{"compound": "zinc-blende SiGe", "system": "neutral Ge on the Si site (Ge_Si), 32 atoms/cell", "method": "HSE06 hybrid DFT", "calculated widest gap near the Fermi level [eV]": 1.111, "calculated gap between filled and empty levels [eV]": 1.111, "observed": "Si0.5Ge0.5 (alloy, amorphous): optical gap = 1.45 eV (film, hydrogenated a-Si,Ge:H, about 50 at.% Ge, glow discharge, Tauc plot)"}
{"compound": "WMoS2Se2", "space_group": "P3m1", "system": "Te substituting for S (next to 3 W), 1 in 8", "method": "HSE06@PBE", "calculated widest gap near the Fermi level [eV]": 1.164, "calculated gap between filled and empty levels [eV]": 1.164, "observed": "WMoS2Se2 (alloy, P63/mmc): optical gap = 1.74 eV (nanostructure, UV-Vis absorbance)"}
{"compound": "La3Al3N2O6", "space_group": "Cm", "method": "r2SCAN meta-GGA", "calculated widest gap near the Fermi level [eV]": 2.947, "calculated gap between filled and empty levels [eV]": 2.947}
{"compound": "Ge1 N8 Si5", "space_group": "Pm, No. 6", "system": "S replacing N (S_N) (site 6 of 8), 1 out of 24", "method": "GGA-PBEsol", "calculated widest gap near the Fermi level [eV]": 3.273, "calculated gap between filled and empty levels [eV]": 0.000}